First-principles data

formula & symmetry & theory & calculated band gap Eg [eV] & experiment \\
\hline
IrCu₂Al₆ & No. 10 & DFT (LDA) & 0.00 & - \\
ordered CdSe₀.₈Te₀.₂ & No. 119 & DFT-HSE06 & 1.25 & CdSe0.8Te0.2 (alloy, P63mc): band gap = 1.56 eV (film, optical absorption) \\